First-principles data

formula	space group	case	experiment	theory	remark	result
Mn₂ZnC	No. 194	-	-	DFT (r2SCAN)	-	ΔE_f -0.08 eV per atom
BaInI₃	No. 62	-	-	r2SCAN+U ΔSCF, scaled to measurement	-	estimated lowest 4f→5d absorption energy of Ce³⁺ 2.92 eV
Zr8Ge2C7	R-3m	-	-	DFT (r2SCAN)	-	volume per atom 14.3 Å³/atom
KNaPbPt₂Ir₄B₇N₇Te₁₂	No. 1	-	-	r2SCAN+rVV10	-	mass per unit volume 6.91 g/cm³; atomization energy per atom 5.21 eV per atom
Mg8AlSi7As16	P-4	(112) surface, slab: large	-	BEEF-vdW, on RPBE's structures	-	BEEF-vdW chlorine adsorption energy E_ads -1.16 eV
(102) Pt₂GaAl surface	No. 4	-	-	r2SCAN+rVV10	-	work function Φ 4.93 eV
Nd₂Se₂S	No. 62	-	-	r2SCAN+rVV10	4f levels left out	calculated band gap E_g 0.77 eV
calcium metatantalate	No. 26	-	CaTa2O6 (Pnma): volume = 12.41 Å³/atom (diffraction)	DFT (r2SCAN)	-	volume per atom 12.9 Å³/atom
InGaAl₂Te₆	No. 1	-	-	hybrid DFT (HSE06)	-	ΔE_f -0.49 eV per atom
K₂Th₂Se₅	No. 36	-	-	DFT (r2SCAN)	-	magnetization M 0.00 μ_B/atom
Zr₃In₂N₂	No. 166	spin polarization neglected	-	DFT (r2SCAN)	-	calculated band gap E_g 0.00 eV
Mg2PtTi2O8	C2/m	(100) surface, slab: large	-	the study of adsorption in HSE06+D4 (starting from r2SCAN's structures)	-	E_ads of OH (HSE06+D4) 1.86 eV